DFT results

Calculations on Al$_{2}$LuLaO$_{6}$ in P-3m1 (+1.5% (11-20) biaxial strain) with r²SCAN yield an a-axis lattice constant of 3.564 Å, a c lattice constant of 11.58 Å, a D$_{calc}$ of 6.152 g/cm³, an average nearest-neighbour interatomic distance of 1.943 Å, a shortest center-to-vertex distance in the Al coordination polyhedron of 1.792 Å and a distance from aluminum to the furthest atom in its first coordination sphere of 1.813 Å.
With MACE-MPA-0 (machine-learned potential), we obtain for LiInS in P4/mmm a single-crystal elastic constant C44 of 1.81 GPa.
With PET-OMAD-S (machine-learned potential), we obtain for Ta$_{2}$SiC in P4/mmm a modulus of rigidity (Hill average) of 89.97 GPa, a modulus of elasticity (Hill average) of 237.5 GPa, a single-crystal elastic constant C11 of 342.1 GPa, a single-crystal elastic constant C12 of 221.6 GPa, a single-crystal elastic constant C13 of 96.23 GPa and a single-crystal elastic constant C33 of 468.4 GPa.
Calculations on Ni$_{3}$Pt$_{2}$Co$_{3}$ in P-4m2 with SevenNet-l3i5 (machine-learned potential) (remark: without LO-TO splitting) yield a top zone-centre optical mode of 256 cm⁻¹.
With r²SCAN, we obtain for Ru$_{2}$CaSrO$_{6}$ in Imm2 (ε_[100] = -1.5%, uniaxial) a computed E$_{g}$ of 0.00 eV.
With r²SCAN, we obtain for Ta$_{3}$NbSi$_{4}$ in Pmmm (under 20 GPa pressure) an a-axis lattice constant of 3.474 Å, a length of lattice vector b of 3.654 Å, a c lattice constant of 8.982 Å, a D$_{calc}$ of 10.89 g/cm³, an average nearest-neighbour interatomic distance of 2.524 Å and a shortest center-to-vertex distance in the Ta coordination polyhedron of 2.521 Å.
With PBE, we obtain for GaSc$_{4}$N$_{5}$ in R-3m an E$_{form}$ of -1.52 eV per atom.
Calculations on cesium germanium chloride in R3m with GW (G0W0 from PBE) yield a computed smallest valence-to-conduction band gap at the same k-point of 2.506 eV.
Calculations on SnHgLi in P6$_{3}$/mmc with PBEsol (remark: doubtful) yield an electronic DOS in a window of about ±0.2 eV centered on the Fermi energy of 0.417 states/eV per atom.
With SevenNet-0 (machine-learned potential), we obtain for Sn$_{2}$GeSi in Pm a compression modulus of 48 GPa.
Calculations on tantalum phosphide in P-6m2 with PET-MAD-S 1.6 (machine-learned potential) (remark: without LO-TO splitting) yield a top zone-centre optical mode of 357 cm⁻¹. As measured, TaP (non-centrosymmetric body-centred tetragonal (NbAs type), I41md) has a highest zone-centre phonon of 410.9 cm⁻¹ (single crystal, 300 K, polarized micro-Raman).
Calculations on NaSb in P21/c with PET-OMat-S (machine-learned potential) yield a V/N of 30.6 Å³/atom. Experimentally, it has a volume of 29.80 Å³/atom (diffraction).
With PBE, we obtain for MoWTaC$_{3}$ in P3m1 a computed E$_{g}$ of 0.00 eV.
Calculations on W2Mo2SSe7 in Pm (+4.5% biaxial strain in the (001) plane) with r2SCAN+D3(BJ) yield a V/N of 21.6 Å³/atom.
With Tersoff (force field), we obtain for GeSi$_{3}$ in Pmn2$_{1}$ (+1.5% (010) biaxial strain) a lowest ω$_{opt}$(Γ) (< 0 if imaginary) of 133.9 cm⁻¹.
Calculations on Co$_{6}$TaTi in P4/mmm (+3% (100) biaxial strain) with MACE-MPA-0 (machine-learned potential) yield a V/N of 12.2 Å³/atom.